ZnSnO3 (C2/m) (+1.2% uniaxial strain along [010]) was studied in rigid-ion Morse (force field), where its atomic volume equals 12.2 A^3/atom. Sr2BiVO6 (P4/mmm) was studied in DFT-PBEsol (remark: not the ground state), where its atomic volume equals 13.9 A^3/atom. CoCu (P3m1) (+1.5% biaxial strain in the (0001) plane) was studied in DFT-PBE, where its net magnetization equals 0.80 μB per atom. Hf3VCN3 (Amm2) (+1.5% shear strain between [010] and [001]) was studied in PBE+rVV10L, where its net magnetization equals 0.12 μB per atom. Within DFT-PBEsol, cubic SrTiO3 (Pm-3m) (+1.5% uniaxial strain along [111], other dimensions held) (remark: without LO-TO splitting) is found to have an ω_max(Γ) of 525 cm^-1. Measurements on unstrained SrTiO3 (cubic perovskite, Pm-3m) find a highest zone-centre phonon of 544 cm⁻¹ (single crystal, 300 K, infrared ellipsometry). Within PBE+D3(BJ), W3MoS2Se6 (Pm) (+4.5% uniaxial strain along [010], other dimensions held) is found to have an electron effective mass of 0.55 mₑ. Within DFT-PBE, WC-type NbN is found to have a DOS near E_F (about ±0.2 eV) of 0.114 states/eV per atom. Cd4HgS5 (Imm2) (+3% biaxial strain in the (001) plane) was studied in DFT (LDA), where its electron effective mass equals 0.06 mₑ. Within AM05, CdHgZn2S4 (Cm) (remark: without LO-TO splitting) is found to have an ω_max(Γ) of 325 cm^-1. Within PET-OMat-S (machine-learned potential), TiNbRu2 (P4/mmm) is found to have a formation enthalpy of -0.46 eV/atom. ferroelectric LiTaO3 (R3c) (-3% biaxial strain in the (0001) plane) was studied in DFT-PBEsol, where its atomic volume equals 10.1 A^3/atom. In the lab, unstrained LiTaO3 (R3c) shows a volume of 10.56 Å³/atom (diffraction). Within DFT-PBE, BaAgAs (P6_3/mmc) (+1.5% uniaxial strain along [0001]) is found to have a strain energy E_s of 1.004 meV atom⁻¹ and an axial stress under uniaxial loading (tensile positive) of 0.834 GPa. Zr2CP (P4/mmm) was studied in MACE-MPA-0 (machine-learned potential), where its formation enthalpy equals -0.88 eV/atom. Within DFT-PBEsol, Pb2SSe (R-3m) (+0.5% biaxial strain in the (0001) plane) (remark: without LO-TO splitting) is found to have an ω_max(Γ) of 187 cm^-1. Within DFT-PBE, HfTiGe2 (Pmma) (-0.75% biaxial strain in the (001) plane) is found to have a calculated bandgap of 0.00 eV. GeSi2O6 (C2/c) (on the lattice of SnSi2O6) was studied in GLLB-SC (remark: doubtful), where its m_h* (harmonic average over directions) equals 4.035 mₑ. Within DFT-PBE, In3GaYN5 (R3m) is found to have an atomic volume of 15.7 A^3/atom. TiSn3S8 (R-3m) (+1% uniaxial strain along [1-100]) was studied in DFT-r2SCAN, where its strain energy E_s equals 0.428 meV atom⁻¹ and its axial stress under uniaxial loading (tensile positive) equals 0.688 GPa. AlNbO4 (P2_1) was studied in WC (remark: doubtful), where its m_h* (harmonic average over directions) equals 2.447 mₑ. Within PET-OMAD-S (machine-learned potential), Hf3Zr2N5 (Immm) (-1% biaxial strain in the (100) plane) is found to have a strain energy E_s of 3.651 meV atom⁻¹ and a mean in-plane stress σ_∥ (positive = tensile) of -5.090 GPa. SrHfNi2Sb2 (R3m) was studied in DFT-PBE, where its ρ equals 7.722 g cm⁻³, its average distance from each atom to its closest neighbor equals 2.632 Å, its lattice parameter along the a axis equals 4.375 Å and its mean first-shell distance ⟨R⟩ for the Hf site equals 2.409 Å. Within RPBE, PtNiSi2 (P4mm) is found to have a formation enthalpy of -0.44 eV/atom. Within DFT-PBEsol, W2Rh3Co3 (Amm2) (+1% uniaxial strain along [001]) is found to have a lattice parameter along the a axis of 4.199 Å, a length of lattice vector b of 5.280 Å, a length of lattice vector c of 9.177 Å, a ρ of 13.93 g cm⁻³, an average distance from each atom to its closest neighbor of 2.561 Å and a minimum first-shell distance around Co of 2.533 Å. Within MS2, Sc2GaAlO6 (R3) (remark: doubtful: it includes the strain energy of another functional's geometry) is found to have a formation enthalpy of -3.03 eV/atom. Within PW91, AgNbO3 (Fd-3m) is found to have a calculated bandgap of 0.86 eV. Measurements on AgNbO3 (phase not stated) find a band gap of 2.86 eV. CsCl-type TiRu was studied in DFT-PBEsol, where its atomic volume equals 14.1 A^3/atom. Experimentally, it has a volume of 14.47 Å³/atom (diffraction). Within DFT-PBE, AuGaSSe (R3m) is found to have an atomic volume of 19.3 A^3/atom. Y6ScGaN8 (P2/m) (+1.2% biaxial strain in the (001) plane) was studied in DFT-PBEsol, where its calculated bandgap equals 0.23 eV. Within PET-OMat-S (machine-learned potential), NiAs-type AlP (P6_3/mmc) (+0.5% biaxial strain in the (0001) plane) is found to have a lowest zone-center optical phonon frequency (negative if imaginary) of 158.1 cm^-1. Ge2Si (I-4m2) (+2% biaxial strain in the (110) plane, other dimensions held) was studied in DFT (LDA) (remark: doubtful), where its electron effective mass equals 0.26 mₑ. Within PET-OMAD-S (machine-learned potential), Sn3SiO8 (C2/m) (+0.5% biaxial strain in the (001) plane) is found to have an atomic volume of 11.0 A^3/atom. WMn3Co4P4 (Pm) (+2.25% biaxial strain in the (100) plane) was studied in DFT-r2SCAN, where its net magnetization equals 0.92 μB per atom.